We ran rVV10 on MgB₂F₈ in C2/m, #12 and found that its mean distance from B to its 4 nearest neighbours is 1.419 Å.
When TiAl3-type VPd₃ ((001)-plane biaxial strain: -1%) is calculated with HSE06 (remark: doubtful: the run may have ended in a false, metastable or unconverged electronic or spin state), the density of states within about 0.2 eV of the Fermi level is 0.314 states/eV per atom, the spin polarisation near the Fermi level is 13.28 %, the largest spin moment on one atom is 1.339 μB and the mean in-plane stress, positive in tension is -2.434 GPa.
We ran r2SCAN on BaGaAlTe4 in P4/nbm and found that its hole mass (harmonic mean over directions) is 0.662 m_e.
We ran OFR2 on Ta₂Ru₂RhCo₃ in C2/m, #12 and found that its density of states within about 0.2 eV of the Fermi level is 0.941 states/eV per atom.
We ran optB88-vdW on ordered ScSb₀.₅As₀.₅ in R3̄m, #166 and found that its density of states within about 0.2 eV of the Fermi level is 0.181 states/eV per atom and its mean Fermi velocity is 6.216 10⁵ m/s.
We ran r2SCAN on BaCaCuGa in R3m, #160 and found that its volume is 32.8 Å³ per atom.
We ran PET-OMat-S (machine-learned potential) on KBaSb in P63/mmc and found that its elastic constant C44 is 13.40 GPa, its Poisson's ratio (Hill average) is 0.281, its longitudinal speed of sound in a polycrystal is 2.868 km/s, its transverse speed of sound in a polycrystal is 1.583 km/s and its elastic Debye temperature is 153.0 K.
We ran EAM (force field) on Au₄Ag₃ in I4/mmm, #139 and found that its bulk modulus is 125 GPa.
We ran r2SCAN on ordered In₀.₅Ga₀.₂₅Al₀.₂₅S in I4̄, #82 and found that its mean electron effective mass is 0.41 electron masses.
We ran PET-OMat-S (machine-learned potential) on Cd4SnS5 in I4/mmm and found that its volume is 21.6 Å³ per atom.
When Ta₂O₅ in C2/m, #12 ((100)-plane biaxial strain: -1%) is calculated with r²SCAN+D3(BJ)-ATM+SOC, the computed smallest direct gap is 3.756 eV. Measurements on unstrained Ta2O5 (Amm2) find a band gap of 4.0 eV (powder, diffuse reflectance).
We ran optPBE-vdW on WAlS₄ in Cmmm, #65 (shear strain of +1.8% between the [100] and [001] directions) and found that its density of states within about 0.2 eV of the Fermi level is 0.615 states/eV per atom, its energy relative to the unstrained cell is 1.196 meV/atom and its shear stress is 1.087 GPa.
We ran HSE06 on α-quartz GeO2 in P3121 (+1.6% uniaxial strain along [1-100], other dimensions held) and found that its computed band gap is 5.45 eV. When unstrained GeO2 (hexagonal, quartz type, P3121) is measured, the band gap is 6.6 eV.
When Al₅N₂P₃ in R3m, #160 is calculated with PET-OMat-S (machine-learned potential) (remark: without LO-TO splitting), the highest zone-center phonon frequency is 689 cm⁻¹.
We ran r²SCAN+D3(BJ) on BiSb₃S₄Te₂ in Cm, #8 (uniaxially strained by +2% along [010]) and found that its volume is 27.7 Å³ per atom.
When Mg2GeO4 in P-3m1 is calculated with r²SCAN+D3(BJ), the volume is 10.8 Å³ per atom. Measurements on Mg2GeO4 (Fd-3m) find a volume of 10.01 Å³/atom (diffraction).
When AsSb₃STe₅ in R3m, #160 is calculated with rVV10 (remark: doubtful: the gap is so narrow that the bands may be inverted), the hole mass (harmonic mean over directions) is 0.119 m_e.
We ran PET-OMat-S (machine-learned potential) on NaBC in P63/mmc (+1.5% biaxial strain in the (0001) plane) and found that its energy relative to the unstrained cell is 7.038 meV/atom and its mean in-plane stress, positive in tension is 7.569 GPa.
When ordered K₀.₂₅Rb₀.₇₅AgSe in I4mm, #107 (shear strain of +5.4% between the [001] and [110] directions) is calculated with HSE06 (remark: without LO-TO splitting), the highest zone-center phonon frequency is 138 cm⁻¹.
When Li₃Ag₂HgAt₆ in P31m, #157 is calculated with HSE06, the density of states within about 0.4 eV of the Fermi level is 0.222 states/eV per atom.
We ran r2SCAN on Cu2SiSe3 in Imm2 (at 1 GPa) and found that its lowest optical phonon at the zone centre (negative if imaginary) is 51.93 cm⁻¹.
We ran PBEsol on RbNaCdO₂ in C2/m, #12 and found that its mean electron effective mass is 0.27 electron masses.
When YFCl2 in P63/mmc is calculated with vdW-DF3-opt1 (remark: without LO-TO splitting), the highest zone-center phonon frequency is 400 cm⁻¹.
We ran r²SCAN+rVV10 on YCo₂P₂ in Fmmm, #69 and found that its density of states within about 0.4 eV of the Fermi level is 0.339 states/eV per atom, its spin polarisation near the Fermi level is 3.78 % and its largest spin moment on one atom is 0.841 μB.